At the HSE06+D3 level, CSe2 (space group P42/mnm) (+0.75% shear strain between [110] and [001]) shows a mean electron mass of 1.23 electron masses.
According to r²SCAN, Nb3V2Te4 (space group Cm) has a density of states within about 0.2 eV of the Fermi level of 0.794 states/eV per atom.
At the rVV10 level, monoclinic C2H3N (space group P2_1/c, no. 14) (external pressure of 1.5 GPa) shows a volume of 8.9 Å³ per atom. As measured, C2H3N (P21/c) at ambient pressure has a volume of 9.72 Å³/atom (293 K, diffraction).
According to mBEEF, MoZr2TiN2 (space group Amm2) has a volume of 13.9 Å³ per atom.
According to PBEsol, orthorhombic Cs2PdF3Br (space group Amm2, no. 38) has an energy of formation of -1.94 eV per atom.
According to r²SCAN, CoIr2Zn (space group P4mm) has a net moment of 0.45 μB per atom.
According to r²SCAN, orthorhombic strontium gallium silicide (Sr4GaSi3) (space group Pmm2, no. 25) (uniaxial strain ∥ [001]: -0.5%) has a calculated band gap of 0.00 eV.
At the PBEsol level, rhombohedral lanthanum chromium sulfide (LaCrS3) (space group R-3, no. 148) shows a mean electron mass of 0.62 electron masses.